First-principles data

When Tl3AlF6 in I4/m is calculated with r2SCAN+rVV10, the atomic volume is 16.8 Å3/atom.

When the alpha-MgCl2(0001) surface in R-3m is calculated with HSE06, with the vacuum from r2SCAN+rVV10, the ionization energy (HSE06) is 8.90 eV and the EA (HSE06) is 1.93 eV.

When Nb-doped MoTe2 (10^18.5 cm⁻³) grown at 475 °C with an anion share of 0.6 is calculated with VASP (PBEsol with hybrid band edges) (remark: an upper limit), the base-10 logarithm of the compensating charge per cubic centimeter is 12.

When Ho2NiBi2 in P-4m2 is calculated with r²SCAN (remark: 4f moments left out), the net spin moment is 0.00 μ_B/atom.

We ran HSE on rock-salt CrN in Fm-3m and found that its max. atomic moment is 2.43 μB, its magnetization is 0.00 T and its ferromagnetic stabilization energy relative to the lowest competing magnetic order is -216 meV per magnetic atom. Experimentally, CrN (Fm-3m) has an ordered moment of 2.4 μB (for Cr, in the orthorhombic phase below the Néel point, by neutron diffraction).

We ran HSE06+D3 on TlScSe2 in R-3m and found that its net spin moment is 0.00 μ_B/atom.

We ran band alignment in G0W0 (on r2SCAN's bands) on the InGaO3 II(10-10) surface and found that its G0W0 ionization potential is 7.69 eV and its EA (G0W0, most stable surface) is 4.01 eV.

We ran VASP (PBEsol with hybrid band edges) on sodium-doped SnSe with a dopant concentration of 10^20.37 cm⁻³, grown at 670 °C with anion share 1 and a hydrogen partial pressure of 10^0 bar and found that its log10 of the free hole concentration p in cm⁻³ is 20.37, its EA − EV is 0.00163 eV, its base-10 logarithm of the compensating charge per cubic centimeter is 17.53 and its dopant supersaturation is -0.00955 eV.

When Rh8Cu3Sn6 in C2/m (non-spin-polarized) is calculated with r²SCAN, the calculated band gap Eg is 0.00 eV.

We ran r²SCAN on rocksalt CaO in Fm-3m and found that its volumetric mass density is 3.38 g/cm3 and its cohesion energy is 5.68 eV atom⁻¹. Experimentally, CaO (Fm-3m) has a density of 3.34 g/cm³ (cubic, 298 K) and a cohesive energy of 5.55 eV per atom.

When BaIr2SiP in I4mm is calculated with r²SCAN, the volumetric mass density is 9.36 g/cm3, the cohesion energy is 5.83 eV atom⁻¹ and the DOS at the Fermi level is 0.34 per eV per atom.

When ZrBrCl in P-3m1 is calculated with an optimally tuned hybrid with spin-orbit coupling, the calculated band gap Eg is 1.17 eV.